Ni2BaP2O8 (space group R-3, #148) / vdW-DF-cx / max. atomic spin moment ms 1.546 Bohr magnetons [experiment: ordered moment = 2 μB (for Ni, 4.2 K, neutron diffraction)]
VCl2 (space group C2/m, #12), (001) in-plane biaxial strain of -3%, no out-of-plane cell relaxation / PBE+D3(BJ) / max. atomic spin moment ms 2.411 Bohr magnetons / E_strain 11.48 meV per atom / average in-plane stress (tensile positive) -2.953 GPa
CoLu2Ge2 (space group C2/m, #12) / GGA-PBE / max. atomic spin moment ms 0.000 Bohr magnetons
spinel Cr2CdS4 (space group Fd-3m, #227), (001)-plane biaxial strain: -0.5% / r²SCAN / max. atomic spin moment ms 2.800 Bohr magnetons / E_strain 0.306 meV per atom / average in-plane stress (tensile positive) -0.506 GPa [experiment: unstrained Cr2CdS4 (normal cubic spinel, Fd-3m): ordered moment = 3 μB (single crystal, for Cr, 2 K, SQUID magnetometry)]
Al2Co2Y2O9 (space group Pbam, #55) / PBE+U / max. atomic spin moment ms 2.920 Bohr magnetons
FeAgO2 (space group Cmcm, #63), uniaxial strain ε = +2% along [100] / r2SCAN+rVV10 / max. atomic spin moment ms 3.908 Bohr magnetons
LiV8O13 (space group P1) / r²SCAN / max. atomic spin moment ms 1.900 Bohr magnetons
AlFeLa2O6 (space group P4/mmm, #123) / r²SCAN (remark: doubtful) / max. atomic spin moment ms 3.445 Bohr magnetons
VWS3Se (space group P3m1, #156), uniaxial strain ε = +3% along [11-20] / HSE03 / max. atomic spin moment ms 1.020 Bohr magnetons
Al6Ga6Ni5Ca2 (space group R-3m, #166) / GGA-PBE / max. atomic spin moment ms 0.000 Bohr magnetons
cubic VCaO3, pressurized to 9 GPa / PBE+U (remark: doubtful) / max. atomic spin moment ms 1.085 Bohr magnetons
NdSb (space group I4/mmm, #139) / r²SCAN / max. atomic spin moment ms 2.804 Bohr magnetons [experiment: NdSb (phase not stated): ordered moment = 2.99 μB (for Nd, 4.2 K)]